Crystal, Symmetry, Case, Theory, Remark, Result, lab value
RuCo2AlC, "P4/mmm, no. 123", "neutral antisite cobalt on the ruthenium sublattice, 30 atoms/cell", DFT-HSE06, -, density of states within about 0.4 eV of the Fermi level 0.191 states/eV per atom; spin polarisation near the Fermi level 16.90 %; net spin moment of the cell 15.51 μB; largest spin moment on one atom 1.510 μB, -
LiErS2, "R-3m, no. 166", "(11-20) surface plane, film 3.9 angstroms in thickness", DFT-HSE06, doubtful: this k-mesh is coarse for a metal, electron affinity 2.14 eV, -
Pd2NiAu, R-3m, "(10-10) surface, 5.6 Å film", EAM (force field), -, surface energy 1.50 J/m², -
Mg2Cd2SeTe3, Pm, -, PET-MAD-S 1.6 (machine-learned potential), -, shear modulus (Hill average) 12.59 GPa; Young's modulus (Hill average) 34.08 GPa; Poisson's ratio (Hill average) 0.353; longitudinal speed of sound in a polycrystal 3.441 km/s; transverse speed of sound in a polycrystal 1.641 km/s; elastic Debye temperature 172.0 K, -
TaMn2Ge, P4/mmm, -, DFT-r2SCAN, -, density of states within about 0.4 eV of the Fermi level 0.458 states/eV per atom; spin polarisation near the Fermi level -69.76 %; shear modulus (Hill average) 73.96 GPa; Young's modulus (Hill average) 190.0 GPa; elastic constant C11 400.3 GPa; elastic constant C12 132.2 GPa, -
WCo5, "P-62m, no. 189", -, MACE-MPA-0 (machine-learned potential), -, formation energy 0.03 eV per atom, -
Ca2MnI6, P-31m, "sheet, 1 layer", BLYP+SOC, -, magnetic moment 0.56 μB per atom, -
LaRh2CoGa4, "R-3m, no. 166", -, DFT-PBEsol, -, density of states within about 0.4 eV of the Fermi level 0.481 states/eV per atom, -
HfZr2S3Se3, "R3, no. 146", "2D form, 3 monolayers", DFT (LDA), doubtful, electron affinity 5.68 eV, -
ilmenite-type MgGeO3, -, "phosphorus substituting for germanium, 1 in every 14 substituted", DFT-r2SCAN, -, calculated widest gap near the Fermi level 4.708 eV; calculated gap between filled and empty levels 0.000 eV, "undoped MgGeO3 (Pbca): optical gap 5.68 eV (polycrystal, 295 K, diffuse reflectance)"
ordered MgTe0.25S0.75, "Cm, no. 8", -, GW (G₀W₀@r²SCAN), -, calculated band gap 3.60 eV, -
Rh3Pb2S2, R-3m, "Sb substituting for Pb (6-fold site), 1 in 8", DFT-r2SCAN, -, lattice constant a 5.782 Å; lattice constant c 13.73 Å; mean distance from the doped site to its 6 nearest neighbours 2.710 Å; change in volume per atom -0.455 %, -